compound & space group & system & method & remark & result & expt. \\
\hline
monoclinic Hf$_{3}$Zr$_{3}$N$_{4}$O$_{6}$ & Cm & +2% [010] uniaxial strain & r²SCAN & - & lattice parameter along the a axis 10.41 Å; b 4.126 Å; c-axis lattice parameter 10.54 Å; D$_{calc}$ 7.050 g/cm3; mean nearest-neighbour (NN) spacing 2.080 Å; minimum first-shell coordination distance d$_{min}$ of Hf 1.979 Å & - \\
L12 ScAl$_{3}$ & Pm$\bar{3}$m & P = 4 GPa & PBE & - & density of states N(E) averaged over approximately E$_{F}$ ± 0.2 eV 0.318 states/eV per atom; avg. Fermi velocity v$_{F}$ 7.345 10⁵ m/s; free-carrier plasma energy averaged over all directions 5.812 eV; direction-averaged resistivity scaling figure of merit (ρ$_{0λ}$) 12.99 10⁻¹⁶ Ω m² & - \\
orthorhombic WVO$_{4}$ & Cmmm & - & PBEsol & - & density of states N(E) averaged over approximately E$_{F}$ ± 0.2 eV 0.498 states/eV per atom; spin polarization P close to the Fermi level 46.87 %; highest spin magnetic moment among all atomic sites 1.452 μ_B & - \\
Ga2AlAs3 & Imm2 & +0.8% biaxial strain in the (001) plane & GFN1-xTB (tight binding) & - & lowest zone-center optical phonon frequency (negative if imaginary) 61.60 1/cm & - \\
orthorhombic FePtPdNi & Pmmm & (010) biaxial strain, ε = -1.2% & PBE & - & computed E$_{gap}$ 0.0 eV & - \\
A15 Mo$_{3}$Si & Pm$\bar{3}$n & - & revPBE & - & density of states N(E) averaged over approximately E$_{F}$ ± 0.2 eV 0.448 states/eV per atom & - \\
monoclinic TaPt$_{3}$S$_{6}$Se$_{2}$ & P2/m & (100) biaxial strain, ε = -1% & PBE+D3(BJ) & - & computed E$_{gap}$ 0.0 eV & - \\
Al2CS & R3m & +1% uniaxial strain along [1-100] & PBE & without LO-TO splitting & highest-frequency Γ mode without LO–TO splitting 718 1/cm & - \\
B2 LiMg & Pm-3m & at 6 GPa & r²SCAN & - & density of states N(E) averaged over approximately E$_{F}$ ± 0.2 eV 0.362 states/eV per atom; avg. Fermi velocity v$_{F}$ 10.04 10⁵ m/s & - \\
rhombohedral Ge$_{5}$SiN$_{8}$ & R$\bar{3}$m & (0001) biaxial strain, ε = -1.6% & PET-OMat-S (machine-learned potential) & - & volume 10 Å3/atom & - \\
tetragonal HfZrSn$_{2}$O$_{8}$ & P$\bar{4}$m2 & - & MACE-MPA-0 (machine-learned potential) & - & Hill-averaged shear modulus G$_{H}$ 31.83 GPa; VRH Young's modulus 89.30 GPa; elastic constant C$_{11}$ 258.5 GPa; elastic constant C$_{12}$ 98.61 GPa; elastic constant C$_{13}$ 120.8 GPa; elastic constant C$_{33}$ 189.1 GPa & - \\
tetragonal Ni$_{2}$Cu$_{3}$Al$_{3}$ & P4mm & - & PET-OMat-S (machine-learned potential) & - & lowest zone-center optical phonon frequency (negative if imaginary) 101.8 1/cm & - \\
tetragonal RbCuGaN$_{2}$ & P$\bar{4}$m2 & same cell size and shape as RbCuAlN$_{2}$ & LDA & - & net spin moment 0.2 Bohr magnetons per atom & - \\
ε-FeSi & P2$_{1}$3 & (111) biaxial strain, ε = +0.5% & PBE & - & lattice parameter along the a axis 4.459 Å; D$_{calc}$ 6.290 g/cm3; mean nearest-neighbour (NN) spacing 2.281 Å; minimum first-shell coordination distance d$_{min}$ of Si 2.273 Å; longest Si–neighbour distance in the first coordination sphere 2.774 Å; out-of-plane strain ε$_{⊥}$ for the (111) orientation -0.270 % & unstrained FeSi (fersilicite, P213): a = 4.48 Å, density = 5.95 g/cm³ \\
monoclinic Sn$_{2}$OF$_{2}$ & C2/m & -0.75% [001] uniaxial strain & rev-vdW-DF2 & - & volume 19 Å3/atom & unstrained Sn2OF2 (C2/m): volume = 18.87 Å³/atom (diffraction) \\
tetragonal MnCo$_{2}$Pd & P4mm & +3% [110] uniaxial strain & PET-OMat-S (machine-learned potential) & - & volume 13 Å3/atom & - \\